Compound  Symmetry  System  Method  Remark  Result  expt.
CoMnO2 (cobalt manganese oxide)  R-3m  -  DFT (PBE)  -  D_calc 5.933 g/cm3; average nearest-neighbor distance 2.167 angstrom; a-axis lattice constant 3.051 angstrom; cell parameter along the c axis 15.20 angstrom; average of the 6 shortest interatomic distances from the Mn site 2.165 angstrom  -
Mn3Co3GaSn  P4mm  -  DFT (PBEsol)  -  D_calc 8.882 g/cm3; average nearest-neighbor distance 2.477 angstrom; a-axis lattice constant 3.888 angstrom; cell parameter along the c axis 6.555 angstrom; average of the 12 shortest interatomic distances from the Sn site 2.658 angstrom  -
CsRbTeI6  F-43m  +4.5% uniaxial deformation along [001]  DFT (PBEsol)  -  D_calc 4.666 g/cm3; average nearest-neighbor distance 3.179 angstrom; distance from tellurium to the closest atom in its first coordination shell 2.928 angstrom; longest Te–X distance (X = first-shell neighbor) 2.945 angstrom; mean transverse strain ε_trans -1.228 %  -
Ag2InAlO4  P-6m2  -  DFT (PBE)  -  D_calc 6.588 g/cm3; average nearest-neighbor distance 2.081 angstrom; a-axis lattice constant 3.113 angstrom; cell parameter along the c axis 25.31 angstrom; average of the 6 shortest interatomic distances from the In site 2.152 angstrom  -
MgEu intermetallic  Pm-3m  -3% uniaxial deformation along [001]  DFT (PBE)  -  D_calc 4.616 g/cm3; average nearest-neighbor distance 3.455 angstrom; distance from magnesium to the closest atom in its first coordination shell 3.455 angstrom; longest Mg–X distance (X = first-shell neighbor) 3.455 angstrom; mean transverse strain ε_trans 1.086 %  -
WReSeTe3  P3m1  -  rev-vdW-DF2  -  D_calc 9.439 g/cm3; average nearest-neighbor distance 2.662 angstrom; a-axis lattice constant 3.537 angstrom; cell parameter along the c axis 13.51 angstrom; average of the 6 shortest interatomic distances from the Re site 2.615 angstrom  -
AsTaF8  Cmmm  -  PBE+D3(BJ)  -  D_calc 4.454 g/cm3; average nearest-neighbor distance 1.905 angstrom; a-axis lattice constant 5.975 angstrom; b 7.462 angstrom; cell parameter along the c axis 6.821 angstrom; average of the 2 shortest interatomic distances from the As site 1.850 angstrom  -
Cs2TlInF6 (cesium thallium indium fluoride)  Fm-3m  -  DFT (PBEsol)  -  D_calc 5.580 g/cm3; average nearest-neighbor distance 2.388 angstrom; a-axis lattice constant 9.405 angstrom; average of the 6 shortest interatomic distances from the Tl site 2.619 angstrom  -
WHf5Cr2N8  Cm  -  DFT (PBEsol)  not the ground state  D_calc 12.53 g/cm3; average nearest-neighbor distance 2.161 angstrom; a-axis lattice constant 10.22 angstrom; b 6.003 angstrom; cell parameter along the c axis 5.581 angstrom; angle between the a and c axes of the conventional cell 90.29 degrees  -
Sc2Pt8GaSb (scandium platinum gallium antimonide)  R3m  -  DFT (PBEsol)  -  D_calc 14.68 g/cm3; average nearest-neighbor distance 2.696 angstrom; a-axis lattice constant 5.260 angstrom; average of the 16 shortest interatomic distances from the Sc site 3.154 angstrom  -
Ga2TeSe  R3m  -  PBE+D3(BJ)  -  D_calc 5.309 g/cm3; average nearest-neighbor distance 2.512 angstrom; a-axis lattice constant 3.936 angstrom; cell parameter along the c axis 24.19 angstrom; average of the 4 shortest interatomic distances from the Ga site 2.547 angstrom  -
PbAl2  Immm  -  DFT (PBE)  -  D_calc 6.301 g/cm3; average nearest-neighbor distance 2.925 angstrom; a-axis lattice constant 3.184 angstrom; b 3.966 angstrom; cell parameter along the c axis 10.90 angstrom; average of the 12 shortest interatomic distances from the Pb site 3.299 angstrom  -
InAl2P2As  Imm2  -  DFT (PBEsol)  -  D_calc 3.722 g/cm3; average nearest-neighbor distance 2.412 angstrom; a-axis lattice constant 3.999 angstrom; b 12.04 angstrom; cell parameter along the c axis 5.664 angstrom; average of the 4 shortest interatomic distances from the In site 2.572 angstrom  -
HfZrNb2O8  Cm  -  DFT (PBE)  -  D_calc 5.822 g/cm3; average nearest-neighbor distance 2.054 angstrom; a-axis lattice constant 11.11 angstrom; b 4.003 angstrom; cell parameter along the c axis 8.023 angstrom; angle between the a and c axes of the conventional cell 111.1 degrees  -
Sr3ZnFe2O6 (strontium zinc iron oxide)  P4/mmm  -  DFT (PBE)  -  D_calc 5.333 g/cm3; average nearest-neighbor distance 2.150 angstrom; a-axis lattice constant 3.981 angstrom; cell parameter along the c axis 10.53 angstrom; average of the 4 shortest interatomic distances from the Zn site 1.991 angstrom  -
Li2Cu2SeTe  P4mm  -  DFT (r2SCAN)  -  D_calc 5.508 g/cm3; average nearest-neighbor distance 2.616 angstrom; a-axis lattice constant 4.023 angstrom; cell parameter along the c axis 6.475 angstrom; average of the 9 shortest interatomic distances from the Li site 2.883 angstrom  -
Pb2RuSnO6 (lead ruthenium tin oxide)  C2/m  -  DFT (PBEsol)  -  D_calc 9.402 g/cm3; average nearest-neighbor distance 2.110 angstrom; a-axis lattice constant 9.767 angstrom; b 5.645 angstrom; cell parameter along the c axis 5.748 angstrom; angle between the a and c axes of the conventional cell 125.5 degrees  -
Hf2TaNbN4 (hafnium tantalum niobium nitride)  P3m1  P3m1-type order, 10% pairs of dissimilar atoms  DFT (r2SCAN)  -  D_calc 12.90 g/cm3; average nearest-neighbor distance 2.220 angstrom; a-axis lattice constant 3.039 angstrom; cell parameter along the c axis 22.11 angstrom  -
full-Heusler Co2MnSi  -  -  DFT (PBEsol)  -  D_calc 7.770 g/cm3; average nearest-neighbor distance 2.407 angstrom; a-axis lattice constant 5.558 angstrom; average of the 8 shortest interatomic distances from the Mn site 2.407 angstrom  a = 5.645 Å
bct Sn  I4/mmm  -  DFT (PBE)  -  D_calc 7.060 g/cm3; average nearest-neighbor distance 3.347 angstrom; a-axis lattice constant 3.555 angstrom; cell parameter along the c axis 4.419 angstrom; average of the 12 shortest interatomic distances from the Sn site 3.416 angstrom  a = 3.182, c = 5.831 Å (diffraction); Sn (white tin (tetragonal), I41/amd): density 7.31 g/cm³
wurtzite zinc(II) oxide  P63mc  -  PBE+D3(BJ)  -  D_calc 5.604 g/cm3; average nearest-neighbor distance 1.984 angstrom; a-axis lattice constant 3.255 angstrom; cell parameter along the c axis 5.256 angstrom; minimum distance from Zn to any other atom 1.984 angstrom  density 5.7 g/cm³ (wurtzite, 300 K), a = 3.25, c = 5.21 Å (wurtzite, 300 K)
δ-niobium mononitride  -  -  DFT (r2SCAN)  -  D_calc 8.276 g/cm3; average nearest-neighbor distance 2.205 angstrom; a-axis lattice constant 4.411 angstrom; minimum distance from Nb to any other atom 2.205 angstrom  density 8.43 g/cm³ (B1 (NaCl)), a = 4.39 Å (δ, cubic)
ZnGePAs  R3m  -  DFT (PBE)  -  D_calc 4.546 g/cm3; average nearest-neighbor distance 2.410 angstrom; a-axis lattice constant 3.992 angstrom; cell parameter along the c axis 19.37 angstrom; average of the 4 shortest interatomic distances from the Ge site 2.472 angstrom  -
Ge2SbBiTe5  P3m1  -  rev-vdW-DF2  -  D_calc 6.697 g/cm3; average nearest-neighbor distance 3.017 angstrom; a-axis lattice constant 4.302 angstrom; cell parameter along the c axis 17.23 angstrom; average of the 6 shortest interatomic distances from the Bi site 3.166 angstrom  -